Simulation summary

At the DFT-LDA level, zinc-blende CdTe (F-43m) shows a computed smallest direct gap of 0.716 eV. As measured, it has a band gap of 1.5 eV (single crystal, 300 K, photoacoustic absorption edge).
According to PBE0, ordered Ge0.1Si0.9 (I-4m2) has a computed smallest direct gap of 1.734 eV.
At the HSE03 level, In3Al2N5 (R3m) shows a computed smallest direct gap of 1.210 eV. In the lab, Al0.40In0.60N (alloy, P63mc) shows an optical gap of 2.3 eV (film, 298 K, apparent gap, high residual carrier concentration, optical transmittance).
At the HSE06@PBE level, ordered Sn0.25Ge0.75O2 (C2/m) shows a computed smallest direct gap of 3.407 eV.
At the RPBE level, SrCaHfZrO6 (F-43m) (at 12 GPa) shows a computed smallest direct gap of 3.702 eV.
According to mBJ, cubic PbTiO3 (Pm-3m) (external pressure of 5 GPa) has a computed smallest direct gap of 2.221 eV.
According to DFT (PBEsol), YAlO3 (P3m1) has a computed smallest direct gap of 3.043 eV.
At the DFT (PBEsol) level, a sheet of Zn2PBr shows a computed smallest direct gap of 0.298 eV.
According to HSE06@PBE, Cs2InSbBrCl5 (I4mm) has a computed smallest direct gap of 1.397 eV.
According to DFT (PBEsol), NaBiO2 (R-3m) has a computed smallest direct gap of 1.489 eV.
At the GW (G₀W₀@PBEsol) level, SrPbZr2O6 (Pmm2) shows a computed smallest direct gap of 4.460 eV.
At the DFT (PBEsol) level, Ge3Hf3N8 (R3) shows a computed smallest direct gap of 1.340 eV.